Calculated properties

[PET-OMat-S (machine-learned potential)] TaTi4C5 in I4/m: elastic constant C44 = 163.0 GPa, Poisson's ratio (Hill average) = 0.224, longitudinal speed of sound in a polycrystal = 8.516 km/s, transverse speed of sound in a polycrystal = 5.080 km/s, elastic Debye temperature = 766.5 K
[DFT-r2SCAN] cubic Pd3In in Pm-3m, Ge replacing In (Ge_{In}), 1 out of 8: substitution energy = 0.57 eV
[DFT-r2SCAN] trigonal Hf6FeGe2 in P31m, neutral Hf self-interstitial (Hf_{i}), periodic cell with 27 atoms (remark: doubtful: the result may have an error that comes from the set-up or the analysis): largest shift of a host atom = 2.305 Å
[DFT-PBEsol] ZrPtIn2 in P4/mmm: volume = 19.3 Å³/atom
[r²SCAN+D3(BJ)] trigonal ZrVS2Se2 in P-3m1, N replacing S (N_{S}), 1 out of 8: lattice constant a = 3.523 Å, lattice constant c = 11.60 Å, mean distance from the doped site to its 3 nearest neighbours = 2.057 Å, change in volume per atom = -3.810 %
[DFT-PBEsol] orthorhombic MgHgZnTe3 in Imm2: volume = 31.9 Å³/atom
[DFT-r2SCAN] triclinic Au5Ag4Zn4 in P-1, neutral Ag vacancy (V_{Ag}), periodic cell with 26 atoms: mean outward shift of the defect site's first shell of neighbours = -0.074 Å, largest shift of a host atom = 0.189 Å
[SevenNet-l3i5 (machine-learned potential)] tetragonal Co2TlSe2 in I4/mmm: volume = 20.5 Å³/atom [measured: volume = 19.73 Å³/atom (diffraction)]
[DFT-r2SCAN] tetragonal Ti2RuB2 (100) surface in P4/mbm, 5.8 Å thin film: surface energy = 3.67 J/m2
[HISS] triclinic Sn4Ge3 in P1, neutral Ge vacancy (V_{Ge}) (site 6 of 6), periodic cell with 28 atoms: density of states within about 0.4 eV of the Fermi level = 0.213 states/eV per atom
[DFT-HSE06] tetragonal Zr3In2Al (110) surface in P4/mmm, 8.7 Å thin film: theoretical band gap = 0.00 eV
[HISS] orthorhombic TiMoSi (001) surface in Pnma, 4.0 Å thin film: density of states within about 0.2 eV of the Fermi level = 0.667 states/eV per atom
[rev-vdW-DF2] orthorhombic Sc2SbBi (100) surface in Pbcm, 8.3 Å thin film (remark: doubtful: it includes the strain energy of another functional's geometry): surface energy = 1.01 J/m2
[DFT-HSE06] trigonal Li2BaSrSb2 (11-20) surface in P-3m1, 7.2 Å thin film: electron affinity = 2.55 eV
[r²SCAN+SOC] rhombohedral BaSr2Cu (11-20) surface in R-3m, 10.9 Å thin film (remark: doubtful: it includes the strain energy of another functional's geometry): surface energy = 0.47 J/m2
[r²SCAN+D3(BJ)-ATM] rhombohedral HfTaVC2 in R3m, neutral antisite Ta on the Hf sublattice (Ta_{Hf}), relative to the pure elements, supercell of 35 atoms: formation energy = -0.08 eV